iron cobalt boride (FeCoB2) (space group #11); MACE-MPA-0 (machine-learned potential); K0: 267 GPa
aluminum molybdenum oxide (Al6MoO12) (space group #148); PBEsol; lowest ω_opt(Γ) (< 0 if imaginary): 200.2 cm^-1; mean clamped-ion dielectric constant: 4.732; mean long-wavelength refractive index: 2.175; Δn (ne − no): -0.042
alpha-Si3N4, [11-20], [0001] shear strain component = +4.5%; PBE0; computed band-gap energy: 6.78 eV; vs experimental value: unstrained Si3N4 (P31c): optical gap 5.6 eV (powder, diffuse reflectance edge)
ordered Mg0.5Zn0.5O (space group #123); HSE06@PBE; computed band-gap energy: 3.72 eV; vs experimental value: Mg0.5Zn0.5O (alloy): band gap 4.5 eV (film)
Nb2B (space group I4/mcm); PET-OMat-S (machine-learned potential); formation energy from the elements: -0.42 eV per atom
zirconium tungsten telluride (ZrWTe4) (space group #7); PW91; computed band-gap energy: 0.00 eV
Cd1 Li1 O4 P1 (space group #62); PBEsol; electron band mass: 0.45 mₑ
CrTiNbN3 (space group P3m1), -3% biaxial strain in the (0001) plane; rSCAN; computed band-gap energy: 0.00 eV
WSeTe (space group P-6m2); LDA (remark: doubtful); low-frequency dielectric constant: 15.8
Al1 B3 N4 (space group #25), under 3 GPa; vdW-DF2; electron band mass: 0.97 mₑ
NbMoPt6 intermetallic (space group #187), at the lattice parameters of NbMoCo6; r2SCAN; density of states N(E) averaged over approximately EF ± 0.2 eV: 0.648 states/eV per atom
rubidium aluminum oxide (RbAlO2) (space group #227), (111) plane strained biaxially by -1.6%; PET-OMAD-S (machine-learned potential); V/N: 15.9 Å³ per atom; vs experimental value: unstrained RbAlO2 (Fd-3m): volume 15.47 Å³/atom (diffraction)